Formula & Symmetry & System & experiment & Method & Remark & Result \\
\hline
MnZnFe4O8 (manganese zinc iron oxide) & F-43m & substitutional Pt on the Fe site, site fraction 1/8 & - & PBEsol+DMFT & - & highest long-lived on-site d-electron moment in the paramagnetic (PM) phase 4.804 Bohr magnetons; largest instantaneous d-electron local moment 4.824 Bohr magnetons \\
HfNb3O8 (hafnium niobium oxide) & R-3m & substitutional N on the O site (site 1 of 4), dopant: N, 12.5% & - & DFT-r2SCAN & doubtful: the average over energy may be far from the value at the Fermi level itself, and can even change the other way & near-Fermi-level density of states (DOS, window half-width ≈ 0.4 eV) 0.725 states/eV per atom \\
La-Zn-Ga compound LaZnGa3 & P21/m & (001) facet, 11.4 Å thick film & - & DFT-r2SCAN & - & near-Fermi-level density of states (DOS, window half-width ≈ 0.2 eV) 0.354 states/eV per atom \\
NaAlP2S6 & Fdd2 & neutral Al-site vacancy, pure-element reservoirs, 40-atom supercell & - & DFT-HSE06 & doubtful: it includes the strain energy of another functional's geometry & formation enthalpy 6.22 eV \\
AlGaS3 & Cc & - & - & DFT-PBEsol & - & aggregate shear-wave velocity VS 2.628 km s⁻¹; elastic Debye temperature θD 301.3 K \\
MoNiAl10 & R-3 & Fe substituting for Ni, 1 in 4 & - & SOGGA & - & substitution energy -0.33 eV \\
Ag6AsPSe8 & Pm & - & - & PET-MAD-S 1.6 (machine-learned potential) & - & aggregate shear-wave velocity VS 1.455 km s⁻¹; elastic Debye temperature θD 167.4 K \\
TiMo3S6Se2 & Pmm2 & - & - & mBEEF & - & near-Fermi-level density of states (DOS, window half-width ≈ 0.4 eV) 0.332 states/eV per atom \\
BiSO3F(010) surface & P21/m & 7.1 Å thick film & - & HSE12+SOC & - & CBM depth below vacuum 3.60 eV \\
In5GaP3As3 & Pm & neutral Ga-on-In antisite (site 5 of 5), 24-atom cell & - & DFT-r2SCAN & - & average outward displacement of the defect's nearest neighbors -0.120 Å; maximum host-atom displacement 0.145 Å \\
Heusler NbCo2Al & Fm-3m & - & ordered moment = 0.67 μB (for Co) & rVV10 & - & near-Fermi-level density of states (DOS, window half-width ≈ 0.4 eV) 0.444 states/eV per atom; maximum atom-resolved spin moment 1.012 Bohr magnetons \\
BaPd4BiP2 (barium palladium bismuth phosphide) & P4/mmm & neutral Pd-site vacancy, pure-element reservoirs, 32-atom supercell & - & PET-OMat-S (machine-learned potential) & - & formation enthalpy 1.06 eV \\